{"formula": "tetragonal CeRh₂Ge₂", "sg": "I4/mmm, no. 139", "xc": "SevenNet-0 (machine-learned potential)", "E_f [eV atom⁻¹]": -0.88}
{"formula": "orthorhombic HfPd₂Cu", "sg": "Pmmn, no. 59", "case": "Hf-site Ti, substituted fraction x = 1/8", "xc": "PBEsol", "DOS within ~0.4 eV of EF [states/eV per atom]": 0.430}
{"formula": "thortveitite-type scandium pyrogermanate", "case": "Sc-site Ce, substituted fraction x = 1/6", "xc": "PBEsol", "net spin magnetic moment per cell [μB]": 1, "largest atomic spin magnetic moment [μB]": 0.898}
{"formula": "hexagonal Nb₂Mn₃Si", "sg": "P6₃/mmc, no. 194", "xc": "r2SCAN", "DOS within ~0.4 eV of EF [states/eV per atom]": 0.809, "spin polarisation of the electronic states near the Fermi level [%]": 19.06, "Voigt–Reuss–Hill shear modulus [GPa]": 114.7, "isotropic Young's modulus in the Voigt–Reuss–Hill (VRH) scheme [GPa]": 280.4, "elastic stiffness constant C11 [GPa]": 335.5, "elastic stiffness constant C12 [GPa]": 79.75}
{"formula": "Ge2ZrF8", "sg": "C2/m", "case": "Cl substituting for F (site 3 of 3), 1 in 32", "xc": "HSE06", "remark": "doubtful: the cells may differ in a second way, such as a distortion that only some of them made, so their differences needn't come from the stated change", "computed largest energy gap near the Fermi level [eV]": 5.535, "computed HOMO-LUMO gap [eV]": 5.535}
{"formula": "rhombohedral Ba₃Sc₄O₉", "sg": "R-3m, no. 166", "case": "Ba-site Rb (9-fold site), with 8.33% rubidium", "xc": "r²SCAN+D3(BJ)-ATM", "remark": "doubtful: the moment doesn't fit the electron count, so bands are partly filled on this k-mesh", "net spin magnetic moment per cell [μB]": 0.851, "largest atomic spin magnetic moment [μB]": 0.051}
{"formula": "cubic ordered Ba₀.₈₇₅Ca₀.₁₂₅", "sg": "Fm-3m, no. 225", "xc": "r²SCAN+SOC", "DOS within ~0.4 eV of EF [states/eV per atom]": 1.693}
{"formula": "orthorhombic Ta₂NbAsP₂", "sg": "Amm2, no. 38", "case": "(010) surface, 10.0 Å thin film", "xc": "HSE06", "remark": "doubtful: it includes the strain energy of another functional's geometry", "specific surface energy [J/m2]": 2.80}
{"formula": "tetragonal Mg₂Ag₂In", "sg": "P4/mbm, no. 127", "xc": "PET-OMat-S (machine-learned potential)", "Voigt–Reuss–Hill shear modulus [GPa]": 22.43, "isotropic Young's modulus in the Voigt–Reuss–Hill (VRH) scheme [GPa]": 59.19, "elastic stiffness constant C11 [GPa]": 88.13, "elastic stiffness constant C12 [GPa]": 42.38, "elastic stiffness constant C13 [GPa]": 45.86, "elastic stiffness constant C33 [GPa]": 58.45}
{"formula": "orthorhombic NbGeTe₄", "sg": "Cmc2₁, no. 36", "case": "2D sheet, 1L", "xc": "r²SCAN+D3(BJ)", "cleavage energy Ecl [J/m2]": 0.42}
{"formula": "rhombohedral As₃Se₄", "sg": "R-3m, no. 166", "case": "2D sheet, number of layers: 2", "xc": "vdW-DF3-opt1", "remark": "doubtful", "DOS within ~0.2 eV of EF [states/eV per atom]": 0.380}
{"formula": "hexagonal Zr₄AlC₃", "sg": "P6₃/mmc, no. 194", "case": "neutral C-on-Al antisite defect, periodic cell with 48 atoms", "xc": "PBEsol", "DOS within ~0.4 eV of EF [states/eV per atom]": 0.278}
{"formula": "Mg3Cd4S4Se3", "sg": "P1", "case": "Bi substituting for S (next to 1 Cd and 3 Mg), 1 in 8", "xc": "WC", "remark": "doubtful: it includes the strain energy of another functional's geometry", "substitution energy [eV]": 4.00}
{"formula": "cubic Sc₆Sn₂N", "sg": "Fm-3m, no. 225", "case": "(111) surface, 20.5 Å thin film", "xc": "HSE06", "DOS within ~0.2 eV of EF [states/eV per atom]": 0.856}
{"formula": "NaLaFeWO6", "sg": "P21", "xc": "optB88-vdW", "DOS within ~0.4 eV of EF [states/eV per atom]": 0.277, "spin polarisation of the electronic states near the Fermi level [%]": -99.94, "largest atomic spin magnetic moment [μB]": 3.620}
{"formula": "monoclinic Pb₅CdSe₆", "sg": "C2/m, no. 12", "xc": "PBEsol", "V/N [Å3/atom]": 27.3}
{"formula": "β-copper iodide", "sg": "P-3m1, no. 164", "xc": "HISS+SOC", "me* [m_e]": 0.25, "experiment": "CuI (F-43m): electron mass = 0.3 m_e (quoted handbook value)"}
{"formula": "orthorhombic magnesium ditelluride (MgTe₂)", "sg": "Pnnm, no. 58", "xc": "HSE06", "cell length a [Å]": 5.783, "b [Å]": 7.072, "lattice parameter c [Å]": 4.438, "density [g/cm3]": 5.114, "nearest-neighbor distance averaged over all atoms [Å]": 2.808, "closest atom–atom distance [Å]": 2.746}
{"formula": "tetragonal MgY₂Sc", "sg": "P4mm, no. 99", "case": "(110) surface, 7.4 Å thin film", "xc": "SCAN+rVV10", "workfunction [eV]": 3.17}
{"formula": "triclinic Sb₂CrS₆", "sg": "P-1, no. 2", "case": "S-site Se (next to 1 Cr and 2 Sb), substituted fraction x = 1/24", "xc": "rVV10", "cell length a [Å]": 3.673, "b [Å]": 7.244, "lattice parameter c [Å]": 8.014, "average distance from the impurity site to the 3 nearest atoms [Å]": 2.675, "relative variation of the volume per atom [%]": 0.584}
{"formula": "tetragonal MgLaSn₂", "sg": "I-42m, no. 121", "case": "La-site Sr (12-fold site), substituted fraction x = 1/8", "xc": "N12", "remark": "doubtful: it includes the strain energy of another functional's geometry", "substitution energy [eV]": 1.09}
{"formula": "BaMnCO3F2", "sg": "P63/m", "case": "Sr substituting for Ba, 1 in 6", "xc": "HSE12", "computed largest energy gap near the Fermi level [eV]": 6.170, "computed HOMO-LUMO gap [eV]": 6.170, "net spin magnetic moment per cell [μB]": 30, "largest atomic spin magnetic moment [μB]": 4.368}
{"formula": "orthorhombic Nb₁₃Rh₃", "sg": "Amm2, no. 38", "case": "neutral vacancy on the Nb sublattice (site 7 of 7), periodic cell with 32 atoms", "xc": "PBEsol", "DOS within ~0.4 eV of EF [states/eV per atom]": 0.892}
{"formula": "Li2TlCl3", "case": "(010) film, about 8 Å thick (on the ordered crystal's own axes)", "xc": "LDA", "EA [eV]": 3.29}